Calculated properties

Crystal & Space group & Case & Theory & Remark & Result & experiment \\
\hline
rhombohedral Hf2PSe2 & R-3m & - & rVV10 & - & volume per atom 22.5 Å³ per atom & - \\
orthorhombic Cs2HgIBr3 & Immm & - & PBEsol & - & E_form -1.31 eV/atom & - \\
orthorhombic Ir-Zn-Zr-Al compound Ir6Zn3ZrAl2 & Immm & -1.5% biaxial strain in the (100) plane & HSE06 & - & DOS near EF (about ±0.4 eV) 0.173 states/eV per atom; E_strain 9.289 meV per atom; mean in-plane stress (negative in compression) -7.349 GPa & - \\
rhombohedral yttrium bismuth oxide (YBiO3) & R-3 & at 2 GPa & PET-MAD-S 1.6 (machine-learned potential) & - & volume per atom 15.0 Å³ per atom & - \\
orthorhombic molybdenum iridium silicide (MoIrSi) & Imma & on the lattice of MoIrAl & PBEsol & - & DOS near EF (about ±0.2 eV) 0.562 states/eV per atom; ħω_p (directional average) 4.529 eV; ρ × λ (directional average) 11.58 10⁻¹⁶ Ω m² & - \\
In6N3PAs2 & P31m & - & SG4 & - & DOS near EF (about ±0.4 eV) 0.157 states/eV per atom & - \\
tetragonal ordered TlCd0.5Zn0.5F3 & P4/mmm & at 4 GPa & PBEsol+U & - & volume per atom 14.7 Å³ per atom & - \\
CdI2-type GeI2 & P-3m1 & +1.5% biaxial strain in the (0001) plane & HSE06 & - & calculated Eg 2.55 eV & unstrained GeI2 (P-3m1): band gap 2.59 eV (optical measurement) \\
hexagonal nickel germanide & P6_3/mmc & on the lattice of NiSn & BEEF-vdW & without LO-TO splitting & highest-frequency Γ mode without LO–TO splitting 207 1/cm & - \\
In2Ga4PAs5 & P3m1 & - & LDA & - & E_form -0.26 eV/atom & - \\
SrZn2P2 & I4/mmm & - & TM & - & E_form -0.64 eV/atom & - \\
Y2Pd4AlGa3 & Amm2 & - & r2SCAN & - & volume per atom 18.3 Å³ per atom & - \\